Simulation summary

orthorhombic ordered In0.25Al0.75P0.5As0.5 (No. 38) by PET-MAD-S 1.6 (machine-learned potential) → volume 23.0 Å³/atom
beta-dimagnesium diphosphate by r²SCAN+rVV10 → volume 10.6 Å³/atom [observed: volume = 10.69 Å³/atom (diffraction)]
orthorhombic ordered Cd0.2Hg0.8Se0.6Te0.4 (No. 44), biaxial ε∥ = -0.8%, (001) plane by r2SCAN meta-GGA → volume 31.7 Å³/atom
rhombohedral SrTiBr6 (No. 166) by WC → volume 45.4 Å³/atom
Zr6PtBiSb (P-6) by OFR2 → volume 22.0 Å³/atom
trigonal W2MoGeC4 (No. 156) by PET-OMat-S (machine-learned potential) → volume 12.8 Å³/atom
rhombohedral GeBi2Te4 (No. 166), uniaxial strain ε = -1% along [0001] by rVV10 → volume 33.7 Å³/atom [observed: unstrained GeBi2Te4 (R-3m): volume = 29.61 Å³/atom (diffraction)]
tetragonal B2PAs (No. 115), under 8 GPa pressure by PET-OMat-S (machine-learned potential) → volume 12.2 Å³/atom
CaAgGa3 (I-4m2) by DFT (PBEsol) → volume 19.4 Å³/atom
K2BaTa2O7 (I4/mmm) by HSE06 hybrid DFT → volume 14.7 Å³/atom
trigonal V4As2CN (No. 164) by HSE06 hybrid DFT → volume 11.5 Å³/atom
monoclinic MgCu2Sn2 (No. 12) by rVV10 → volume 21.3 Å³/atom
tetragonal ordered Ba0.5Sr0.5GaSn (No. 99) by r2SCAN meta-GGA → volume 30.9 Å³/atom
cubic V6RuPd (No. 200) by HSE06 hybrid DFT → volume 13.3 Å³/atom
K3VO4 (I-42m), +2% biaxial strain in the (001) plane by PET-OMat-S (machine-learned potential) → volume 21.1 Å³/atom [observed: unstrained K3VO4 (I-42m): volume = 17.82 Å³/atom (diffraction)]
monoclinic ordered Zr2Fe2Al0.5Ga0.5 (No. 12) by WC → volume 15.7 Å³/atom
tetragonal HfSe (No. 109) by PET-OMat-S (machine-learned potential) → volume 19.5 Å³/atom
triclinic ordered GaAlTe2.5Se0.5 (No. 1) by PET-MAD-S 1.6+D3(BJ) (machine-learned potential) → volume 30.5 Å³/atom
NbAl (Fd-3m) by SevenNet-0 (machine-learned potential) → volume 17.6 Å³/atom
orthorhombic Ta2Nb2CN3 (No. 25) by PET-OMat-S (machine-learned potential) → volume 11.2 Å³/atom
hexagonal Zn2C (No. 194) by PET-MAD-S 1.6 (machine-learned potential) → volume 13.8 Å³/atom
Ba3Sc2Cu2O5Se2 (I4/mmm) by SevenNet-0 (machine-learned potential) → volume 17.9 Å³/atom
orthorhombic GaAl2P3 (No. 71) by DFT (PBEsol) → volume 16.2 Å³/atom
tetragonal PdAuZn (No. 107) by HSE12s (remark: doubtful: it relaxed to a cell whose proportions differ from the given one's by over 8%) → volume 15.4 Å³/atom
orthorhombic tridymite (silicon(IV) oxide) (No. 20), under 4.5 GPa pressure by r²SCAN-L → volume 12.6 Å³/atom [observed: SiO2 (C2221) at ambient pressure: volume = 15.08 Å³/atom (diffraction)]
cubic NiSn (No. 198) by r2SCAN meta-GGA → volume 16.1 Å³/atom [observed: NiSn (P63/mmc): volume = 18.18 Å³/atom (diffraction)]
hexagonal TeAsCl (No. 186), uniaxial strain ε = -2.4% along [1-100] by HSE06+D3 → volume 26.4 Å³/atom
tetragonal Sr2PtZnN (No. 123) by rev-vdW-DF2 → volume 22.4 Å³/atom
In2Au3Sb5 (R3m) by r2SCAN meta-GGA → volume 31.3 Å³/atom
rhombohedral aluminium (Al) (No. 166) by DFT (PBEsol) → volume 23.2 Å³/atom [observed: Al (Fm-3m): volume = 16.41 Å³/atom (diffraction)]
trigonal PtPbAsO6 (No. 149) by HSE03 → volume 12.3 Å³/atom
rock-salt BaTe (Fm-3m), -1.5% biaxial strain in the (001) plane by WC → volume 41.0 Å³/atom [observed: unstrained BaTe (Fm-3m): volume = 42.62 Å³/atom (diffraction)]